When anhydrite (CaSO4) (space group Cmcm, No. 63) is calculated with GGA-PBEsol, the calculated lowest direct bandgap is 6.596 eV.
We ran GGA-PBEsol on the (100) surface of tetragonal Si3CGe2 (space group I-4m2, No. 119) (3.6 Å thick film) (remark: doubtful: the gap is so narrow that the bands may be crossed or inverted) and found that its calculated lowest direct bandgap is 0.082 eV.
We ran GGA-PBEsol on K2Li2HfTiN4 (space group I-42m) and found that its volume is 16.0 Å³/atom.
We ran GGA-PBEsol on tetragonal Na3PSe4 (space group P-421c, No. 114) and found that its density ρ is 3.641 g/cm³, its average nearest-neighbor distance ⟨d_NN⟩ is 2.499 Å, its a-axis length is 7.222 Å, its cell parameter along the c axis is 7.273 Å and its mean bond length at the P site for 4-fold coordination is 2.231 Å.
When monoclinic In5GaAs2P4 (space group Pm, No. 6) is calculated with DFT-LDA, the density ρ is 5.128 g/cm³, the average nearest-neighbor distance ⟨d_NN⟩ is 2.481 Å, the a-axis length is 7.139 Å, the b is 4.117 Å, the cell parameter along the c axis is 10.11 Å and the conventional unit-cell parameter β is 90.06 °.
We ran r2SCAN meta-GGA on the (100) surface of NbTi (space group Cmmm) (9.7 Å film) (remark: doubtful: it includes the strain energy of another functional's geometry) and found that its E_surf is 2.00 J/m2.
When the Vac_Ge^0 defect in hexagonal ordered Ge1.5Si1.5N4 (space group P-6, No. 174) (28 atoms/cell) is calculated with WC, the total magnetic moment per cell is 3.947 μB and the largest local magnetic moment (spin contribution) is 0.814 μB.
When α-Ti is calculated with PET-OMat-S (machine-learned potential), the volume is 17.3 Å³/atom. Experimentally, Ti (P63/mmc) has a volume of 17.64 Å³/atom (diffraction).